Simulation summary

Formula; Space group; System; Theory; Calculated band gap Eg [eV]; experiment
RbHgAlSe3; P21/c; -; r²SCAN; 2.50; -
ScW2C3; R-3m; -; r²SCAN; 0.00; -
Li2CdSnS4; Pmn21; no spin; r2SCAN+rVV10; 2.46; Li2CdSnS4 (Pmn21): band gap 3.26 eV (powder, diffuse reflectance)
Cs2Zn2As2Cl; I4/mmm; -; r²SCAN; 0.00; -
Li2CuTaS4; P-42m; -; r²SCAN; 2.54; -
Mg2BeTeSe2; P3m1; -; G0W0 with spin-orbit coupling; 3.66; -
TiNb2C3; I4/mmm; -; r²SCAN; 0.00; -
Ca4CoHf5Ti5SbO28; P1; -; HSE; 4.33; -
K2In2BiAs; P4mm; -; r2SCAN+rVV10; 0.00; -
CaPtTe2Cl2; P-3m1; -; HSE; 1.26; -
GdBiFe2O6; Pmn2_1; -; HSE; 3.09; GdBiFe2O6 (alloy, Pnma): band gap 1.8 eV (UV-vis absorption)
AgHgCdInS4; I-4; -; HSE; 1.30; -
Pb3SnGe4Te8; R3m; -; HSE; 0.72; -
Te3Se3; R3; -; HSE06 with spin-orbit coupling; 1.38; Se0.5Te0.5 (alloy, P3121): optical gap 0.75 eV (approximate, nominal composition, optical absorption)
Tl2MgGeSe4; C2/c; -; HSE; 1.39; -
BaGa2SiS6; P1; -; DD-r2SCANH with spin-orbit coupling; 4.49; BaGa2SiS6 (trigonal, R3): band gap 3.75 eV